Calculated properties

formula  space group  case  method  result  expt.
Cu4Hg2SnGeSe8  Amm2  +1.5% shear strain between [010] and [100]  r2SCAN  strain energy 0.185 meV per atom; shear stress 0.190 GPa  -
AlNi  C2/m, #12  +3% biaxial strain parallel to (001)  LDA  DOS near E$_F$ (about ±0.2 eV) 0.456 states/eV per atom  -
CrFe$_2$Ni$_9$  P4/mmm, #123  -  LDA  elastic constant C$_{13}$ 201.1 GPa; elastic constant C$_{33}$ 355.3 GPa; elastic constant C$_{44}$ 162.0 GPa; maximum site-projected spin moment 2.830 μB; magnetocrystalline anisotropy per atom (positive favours an easy axis over an easy plane) 0.028 meV per atom; K$_{MCA}$ (> 0 for an easy axis) 0.444 MJ/m³  -
Ca$_2$CuGe$_2$  C2/m, #12  uniaxial strain ε = +1% along [100]  optPBE-vdW  DOS near E$_F$ (about ±0.2 eV) 0.330 states/eV per atom  -
Mn$_2$CoMg  F$\bar{4}$3m, #216  keeping the Mn$_2$CoAl lattice  MVS  net magnetization 1.83 Bohr magnetons per atom  -
4H-germanium  P6$_3$/mmc, #194  under +1.5% shear between [0001] and [11$\bar{2}$0]  MACE-MPA-0 (machine-learned potential)  strain energy 0.657 meV per atom; shear stress 0.596 GPa  -
Y4SnPTe2  Imma  C2/m order with 46% unlike pairs  r2SCAN  heat of formation -1.53 eV per atom  -
VAu$_4$  C2/m, #12  -  PBEsol+SOC  DOS near E$_F$ (about ±0.4 eV) 0.778 states/eV per atom; maximum site-projected spin moment 2.006 μB; maximum absolute m$_{orb}$ over all atomic sites 0.076 μB  VAu4 (I4/m): ordered moment 1 μB (for V, pulsed-field magnetization)